Simulation summary

SnCuO2, sheet, -0.8% uniaxial strain along a shortest lattice vector | PBE (remark: doubtful) | workfunction: 5.1 eV
magnesium monoxide | LDA | electron effective mass m*: 0.35 m0
Pb2CuCdO4 (space group P4/mmm) | LDA | enthalpy of formation: -0.8 eV per atom
SnNBr, ultrathin sheet | PET-OMat-S (machine-learned potential) (remark: without LO-TO splitting) | maximum zone-center phonon frequency (no LO-TO splitting): 711 cm⁻¹
ordered Ba0.5Ca0.5TiO3 (space group P4/mmm) | GW (G0W0 from PBE) | calculated lowest direct bandgap: 3.647 eV
AlTiGeN (space group P-6m2), -1% (0001) biaxial strain | rev-vdW-DF2 (remark: doubtful: the k-mesh, or the interpolation on it, may be too coarse) | near-Fermi-level density of states (DOS, window half-width ≈ 0.2 eV): 0.344 states/eV per atom
vacancy-ordered double perovskite potassium hexachlorotitanate(IV) | B3LYP | calculated band-gap energy: 3.8 eV
Ag2PbP2O7 (space group P-1), -1% uniaxial strain along [100] | PBEsol | electron effective mass m*: 1.37 m0
ordered GaAs0.25Sb0.75 (space group Fmm2), Amm2 atomic arrangement with 50% mixed pairs | PBE | mean atomic volume: 28 Å^3/atom
ordered Hf0.5Zr1.5Au3In3 (space group I-42m) | PBE | lattice constant a: 6.093 Å | cell length c: 17.64 Å | density: 11.78 g/cm³ | mean nearest-neighbour distance: 3.036 Å | minimum first-shell distance around In: 3.030 Å | maximum first-shell In–neighbour separation r_max: 3.127 Å
hexagonal diamond (carbon), -0.8% (0001) biaxial strain | r2SCAN | mean atomic volume: 6 Å^3/atom; vs expt.: unstrained C (P63/mmc): volume 5.56 Å³/atom (diffraction)
Sn2SbTaO6 (space group Amm2) | HSE06 | calculated lowest direct bandgap: 1.995 eV